Crystal; Space group; System; Method; Calculated band gap [eV]; experiment
GaAl2P2Sb; Imm2, orthorhombic; -; HSE06; 1.48; -
LaGa2Ge2; I4/mmm, tetragonal; -; HSE06; 0.00; -
SiP; R-3m, rhombohedral; at 4.5 GPa; revPBE0; 0.94; SiP (Cmc21) at ambient pressure: band gap 1.71 eV
Sb4S2TeSe3; Pm; -; HSE06+D3(BJ); 0.55; -
KAlS2; C2/c, monoclinic; -; TPSSh; 4.52; -
HfPt3S8; P-3m1, trigonal; on the lattice of TiPt3S8; MVS; 0.78; -
ordered Zn0.25Cd0.75O; P-43m, cubic; -; mTASK; 1.04; Zn0.25Cd0.75O (alloy, Fm-3m): optical gap 2.8 eV
antiperovskite Co3MgC; Pm-3m; -; HSE06; 0.00; -
Hg3In3As2PSe3; Cm, monoclinic; +3% biaxial strain in the (010) plane; HSE06; 0.00; -
Bi2S3; P2_1/m, monoclinic; -; CAM-B3LYP; 4.25; Bi2S3 (Pnma): band gap 1.3 eV (direct)
Al2S2Te; I4_1md, tetragonal; on the lattice of Ga2S2Te; HSE06; 3.56; -
ferroelectric LiTaO3; -; +0.8% biaxial strain in the (10-10) plane; HSE06; 5.36; unstrained LiTaO3 (R3c): band gap 4.7 eV